Computed values

| compound | symmetry | case | method | remark | calculated smallest direct gap [eV] | lab value |
|---|---|---|---|---|---|---|
| H | Pa-3 | at 2 GPa | GW (G₀W₀@r2SCAN) | - | 15.13 | H2 (P63/mmc) at ambient pressure: band gap 14.5 eV (vacuum-ultraviolet absorption) |
| GaAl2P3 | I-4m2 | -1% isotropic strain within the (001) plane | DD-r2SCANH | - | 2.812 | - |
| YScIn2N4 | P4/mmm | +3.6% isotropic strain within the (001) plane | revM11 | doubtful | 5.651 | - |
| In2BiSbS2 | Cm | uniaxial [010] strain of -2% | r2SCAN+D3(BJ) | - | 1.140 | - |